Computed values

With GLLB-SC, we obtain for ordered Mg0.5Zn0.5Se (space group R-3m, No. 166) a calculated band gap of 1.23 eV.

Calculations on Co3NiSi8 (space group Pm-3m) with DFT-PBEsol yield a volume of 12.6 Å³ per atom.

Calculations on CaF2-type Al2Pt (+3% equibiaxial strain in (110)) with revPBE yield a volume of 18.1 Å³ per atom. Experiment gives unstrained Al2Pt (Fm-3m) a volume of 17.20 Å³/atom (diffraction).

With DFT-r2SCAN, we obtain for β-tin Si (space group I41/amd) a volume of 15.2 Å³ per atom. In experiments on Si (Fd-3m), the volume is 20.02 Å³/atom (298 K, diffraction).

With vdW-DF-cx, we obtain for MgO (-0.5% equibiaxial strain in (001)) an energy relative to the unstrained cell of 0.452 meV/atom and a mean in-plane stress, positive in tension of -1.510 GPa.

Calculations on Mg2CaSb2 (space group P-3m1, No. 164) with DFT-PBEsol yield a mean electron mass of 0.29 electron masses.

With DFT-r2SCAN, we obtain for Pd (at a pressure of 10 GPa) a resistivity at 300 K of 7.8 μΩ cm. Experimentally, Pd (Fm-3m) at ambient pressure has a resistivity of 10.8 μΩ cm (293 K).

With PET-OMAD-S (machine-learned potential), we obtain for ZnCdSe2 (space group P-4m2) a transverse speed of sound in a polycrystal of 1.956 km/s and an elastic Debye temperature of 223.0 K.

With DFT-PBEsol, we obtain for ordered AlP0.5Sb0.5 (space group P3m1, No. 156) (-1.5% equibiaxial strain in (0001)) a lowest optical phonon at the zone centre (negative if imaginary) of 61.61 cm⁻¹.

Calculations on rhombohedral perovskite NbKO3 with HSE06@PBE yield a calculated smallest direct gap of 4.827 eV.

With DFT-PBEsol, we obtain for HfSiC2 (space group R3m) (+2.4% biaxial strain in the (0001) plane) (remark: doubtful) a hole mass (harmonic mean over directions) of 1.098 m_e.

Calculations on ZnAg2Zr (space group Fm-3m, No. 225) with DFT (LDA) yield a bulk modulus of 139 GPa.

Calculations on Cu2Ru (space group I4/mmm, No. 139) with DFT-PBEsol yield an energy of formation of 0.24 eV per atom.

Calculations on cubic K3Sb with MS2 (remark: doubtful) yield a hole mass (harmonic mean over directions) of 0.596 m_e.

With DFT-r2SCAN, we obtain for rock salt LuS (space group Fm-3m, No. 225) (-0.75% equibiaxial strain in (001)) a resistivity from phonons at 300 K (in the basal plane) of 27.70 μΩ cm, a resistivity from phonons at 300 K (along c) of 30.44 μΩ cm, an electron-phonon coupling constant λ of 0.958 and an electrons' mean free path at 300 K of 3.362 nm.

Calculations on alpha-Mg with WC yield a resistivity times mean free path, ρλ (along c) of 8.915 10⁻¹⁶ Ω m².

With DFT-r2SCAN, we obtain for RuNbCN (space group R3m) a shear modulus (Hill average) of 86.82 GPa, a Young's modulus (Hill average) of 234.8 GPa, an elastic constant C11 of 580.4 GPa, an elastic constant C12 of 218.8 GPa, an elastic constant C13 of 153.5 GPa and an elastic constant C33 of 308.5 GPa.

Calculations on B2 AlRh (space group Pm-3m, No. 221) with DFT-PBEsol yield a density of states within about 0.2 eV of the Fermi level of 0.294 states/eV per atom, a mean Fermi velocity of 5.415 10⁵ m/s, a shear modulus (Hill average) of 100.3 GPa, a Young's modulus (Hill average) of 260.2 GPa, an elastic constant C11 of 315.3 GPa and an elastic constant C12 of 162.2 GPa.

With PW91, we obtain for AlInO3 (space group R3m, No. 160) an energy of formation of -2.29 eV per atom.

Calculations on CsCl-type ScCu with DFT-r2SCAN yield a calculated band gap of 0.00 eV. As measured, it has a band gap of 0 eV (CsCl type, a metal, no gap).

Calculations on GaBNP (space group P3m1, No. 156) (-3% equibiaxial strain in (0001)) with DFT-PBE yield a mean electron mass of 0.24 electron masses.

Calculations on zinc-blende CdSe (space group F-43m) (-2.4% uniaxial strain along [001]) with DFT-PBEsol yield a bulk modulus of 53 GPa. Experimentally, unstrained CdSe (P63mc) has a bulk modulus of 55 GPa.

With DFT-r2SCAN, we obtain for Zn2CaSb2 (space group P-3m1, No. 164) (+1% equibiaxial strain in (0001)) a strain normal to the (0001) plane of -0.666 %.

Calculations on Ag2YB2C (space group I4/mmm, No. 139) with DFT-r2SCAN yield a lowest optical phonon at the zone centre (negative if imaginary) of 56.04 cm⁻¹.